[r2SCAN meta-GGA] Ca5F2N4Nb [Amm2], Sb replacing Nb (Sb_Nb), on 1 of 4 sublattice sites: substitution energy E_sub = 4.25 eV
[PBEsol+U] rock-salt lead telluride, Gd replacing Pb (Gd_Pb), on 1 of 16 sublattice sites (remark: doubtful): total magnetic moment per cell = 7 μ_B, largest local magnetic moment (spin contribution) = 6.905 μ_B
[r2SCAN meta-GGA] aluminum nitride (AlN) [F-43m], Sb replacing Al (Sb_Al), on 1 of 27 sublattice sites: total magnetic moment per cell = 0.000 μ_B, largest local magnetic moment (spin contribution) = 0.000 μ_B
[TM] SnTa, (001) surface slab, around 11 Å in thickness: average DOS within approximately ±0.2 eV of the Fermi level = 0.473 states/eV per atom
[GGA-PBEsol] sodium hexafluorotitanate (Na2TiF6) [P-31m], neutral native Na interstitial (Na_i), 27-atom supercell: theoretical widest DOS gap near the Fermi level E_F = 5.061 eV, theoretical HOMO-LUMO gap = 0.000 eV
[GGA-PBEsol] rutile SnO2 [P42/mnm], (101) surface, 5.3 Å film: surface energy per unit area = 1.46 J/m²
[r2SCAN meta-GGA] Ag2Se4Te [Pbam], Nb replacing Te (Nb_Te), on 1 of 4 sublattice sites: average DOS within approximately ±0.4 eV of the Fermi level = 0.459 states/eV per atom
[GGA-PBEsol] famatinite-type AsCu3Se4: average DOS within approximately ±0.4 eV of the Fermi level = 0.401 states/eV per atom
[DFT-LDA] Ag4O5Te [I4/m], (100) slab, t_film = 12.4 Å: electron work function = 6.66 eV
[DFT-LDA] BiSb2ScSe6 [Cm], 2D slab, 2-layer slab (remark: doubtful: the gap is so narrow that the bands may be inverted): m_h* (harmonic average over directions) = 0.888 mₑ
[r2SCAN meta-GGA] chalcopyrite ZnSnAs2 [I-42d]: atomic volume = 25.2 A^3/atom [experiment: volume = 25.04 Å³/atom (diffraction)]
[r2SCAN meta-GGA] BaGa4 [I4/mmm], Ge replacing Ga (Ge_Ga) (4-fold site), on 1 of 20 sublattice sites: unit-cell edge length a = 4.582 angstrom, unit cell dimension c = 10.68 angstrom, mean dopant-site bond length (CN = 4) = 2.679 angstrom, relative change in volume per atom = 0.137 %
[GGA-PBEsol] Fe4Ir3Ni [C2/m], Co replacing Fe (Co_Fe), on 1 of 16 sublattice sites (remark: not the ground state): average DOS within approximately ±0.4 eV of the Fermi level = 1.269 states/eV per atom, spin polarisation in the vicinity of the Fermi level = 9.47 %, total magnetic moment per cell = 35.37 μ_B, largest local magnetic moment (spin contribution) = 2.231 μ_B
[GGA-PBEsol] Ca2SrZn2, (100) surface slab, slab thickness of about 9 Å, indexed in the ordered cell, Ca atoms nearest the surface replaced with Ba: mean nearest-neighbor separation = 2.957 angstrom, thickness between the outermost atoms = 7.462 angstrom, nearest-neighbour distance from a substitution site to the rest of the slab = 3.262 angstrom
[HSE06 hybrid DFT] CoPtSe4 [P2/m], 2D slab, 3-layer slab: theoretical energy band gap = 0.00 eV
[r²SCAN+SOC] Au4CuInSn6 [R3], Li substituting for Au (site 1 of 4), 1 in 8: average DOS within approximately ±0.4 eV of the Fermi level = 0.384 states/eV per atom
[HSE06 hybrid DFT] O11SrTa4 [P6322], Cu replacing Ta (Cu_Ta) (site 1 of 2), on 1 of 8 sublattice sites: substitution energy E_sub = 14.60 eV
[r²SCAN+rVV10] C4CrTa4V [R-3m]: average DOS within approximately ±0.4 eV of the Fermi level = 0.379 states/eV per atom, spin polarisation in the vicinity of the Fermi level = 19.27 %, largest local magnetic moment (spin contribution) = 2.120 μ_B
[WC] BaAg2TiF8 [P2/m], V substituting for Ti, 1 in 4: total magnetic moment per cell = 1 μ_B, largest local magnetic moment (spin contribution) = 0.950 μ_B
[MS0] AlCo6Mg3Si2 [Immm]: atomic volume = 11.5 A^3/atom
[HSE06 hybrid DFT] Mg4Pt2Y [P42/mnm], (001) slab, t_film = 8.9 Å (remark: doubtful): average DOS within approximately ±0.2 eV of the Fermi level = 0.387 states/eV per atom
[PET-OMAD-S (machine-learned potential)] AlGa3P2Sb2 [C2], Te replacing P (Te_P), on 1 of 8 sublattice sites: substitution energy E_sub = 0.39 eV
[AM05] TiPd3Zn2 [P4/mmm], (110) surface, 8.1 Å film: net magnetic moment μ = 0.06 μB/atom
[WC] C4KO4Rb3 [Amm2]: CBM effective mass = 0.62 mₑ